First-principles data

## Sn3PbSeS3 (space group P4/mmm, No. 123)
PET-OMat-S (machine-learned potential) results
ΘD (elastic): 229.8 K

## Fe5Ni3B4 (space group Pm)
PBE results
computed E_gap: 0.00 eV

## Sr2MgWO6 (space group I4/m)
GLLB-SC results
computed E_gap: 5.16 eV
expt.: optical gap = 3.6 eV (at room temperature, from the onset of optical absorption)

## ZrAl3-type Pd3Tl
rSCAN results
density of states within about 0.4 eV of the Fermi energy: 0.394 states/eV per atom

## ordered SrCaSn0.75Ge0.25 (space group Pm, No. 6)
PBEsol results
V/N: 32.8 Å³/atom

## ordered Hf0.25Zr0.75O2 (space group Amm2, No. 38), neutral native Zr interstitial, supercell size: 24 atoms
PBEsol results
greatest distance moved by any host atom: 0.198 Å

## ordered Fe2Sb0.5As0.5 (space group P4mm, No. 99), neutral Sb on the As site, supercell size: 24 atoms
PBEsol results
remark: doubtful
total magnetic moment per cell: 29.41 μ_B

## tin carbide (SnC) (space group R3m, No. 160), substitutional B impurity at the C site (site 2 of 5), x_B = 20%
PBE+D3(BJ) results
remark: doubtful
total magnetic moment per cell: 0.289 μ_B
maximum site-projected spin moment: 0.103 μ_B

## SnTe5, sheet
PBEsol results
remark: doubtful: it includes the strain energy of another functional's geometry
heat of formation: 0.16 eV atom⁻¹

## Mg2ZnAl2Si3N8 (space group Pm, No. 6)
SevenNet-l3i5 (machine-learned potential) results
heat of formation: -1.03 eV atom⁻¹

## LiAg intermetallic (space group R-3m, No. 166), (10-10) surface plane, slab thickness = 6.8 Å
PBE results
average nearest-neighbor distance: 2.676 Å
slab thickness d between the centres of the outermost atoms: 5.815 Å
shortest interatomic contact: 2.597 Å

## tantalum telluride (TaTe2) (space group P63/mmc, No. 194), substitutional Se impurity at the Te site, 1 of 16 replaced
optB88-vdW results
remark: doubtful: it includes the strain energy of another functional's geometry
substitution energy E_sub: -0.84 eV

## diamond-cubic Ge (space group Fd-3m)
rSCAN results
Hill-averaged shear modulus GH: 54.85 GPa
aggregate Young's modulus Y (VRH): 131.5 GPa
single-crystal elastic constant C11: 127.3 GPa
single-crystal elastic constant C12: 45.47 GPa
single-crystal elastic constant C44: 66.75 GPa
Poisson's ratio from the Hill-averaged bulk and shear moduli: 0.199
expt.: shear modulus = 55.7 GPa (isotropic average), Young's modulus = 128 GPa, C11 = 129 GPa (cubic, single crystal, 298 K), C12 = 48.2 GPa (single crystal), C44 = 68 GPa (cubic), Poisson's ratio = 0.278 (close to -s12/s11, cube-axis value)

## beta-Ga2O3, (100) surface plane, slab thickness = 12.1 Å
PBEsol results
CBM depth below vacuum: 5.24 eV
expt.: electron affinity = 4 eV (single crystal, (100) face, photoemission spectroscopy)

## TaNbO5 (space group C2/m)
optB86b-vdW results
remark: doubtful: it includes the strain energy of another functional's geometry
ΔH_mix relative to Ta2O5 (Cmmm) and Nb2O5 (Cmmm): -0.051 meV/atom

## FeW3Co2Ni2 (space group Cmm2)
PBEsol results
mean bond length at the Fe site for 12-fold coordination: 2.580 Å

## ordered PbSe0.5Te0.5 (space group R-3m, No. 166), (11-20) surface plane, slab thickness = 4.4 Å
PBE results
remark: doubtful: it includes the strain energy of another functional's geometry
specific surface energy: 0.17 J/m^2

## Li3Cd (space group Fm-3m), (110) surface, 13.9 Å film
PBEsol results
average nearest-neighbor distance: 2.795 Å
slab thickness d between the centres of the outermost atoms: 11.99 Å
shortest interatomic contact: 2.768 Å

## zirconium tin carbide (ZrSnC2) (space group P-4m2, No. 115)
HSE06 results
remark: doubtful: it includes the strain energy of another functional's geometry
ΔH_mix relative to ZrC (F-43m) and SnC (F-43m): 91.85 meV/atom

## MnFe2Co intermetallic (space group Imm2, No. 44), (010) surface plane, slab thickness = 6.0 Å
PBE results
computed E_gap: 0.00 eV

## Hf6C5N (space group C2/m, No. 12)
PBEsol results
heat of formation: -1.21 eV atom⁻¹

## Y3Al2 intermetallic (space group P42/mnm, No. 136), (100) surface plane, slab thickness = 12.4 Å
SevenNet-0 (machine-learned potential) results
specific surface energy: 0.91 J/m^2

## ZrSiC2 (space group P3m1, No. 156), (11-20) surface plane, slab thickness = 8.2 Å
r2SCAN results
remark: doubtful: it includes the strain energy of another functional's geometry
specific surface energy: 1.34 J/m^2

## ordered W0.5Mo0.5O3 (space group P4mm, No. 99), substitutional Ta impurity at the W site, 1 of 4 replaced
BLYP results
remark: doubtful: it includes the strain energy of another functional's geometry
substitution energy E_sub: -0.84 eV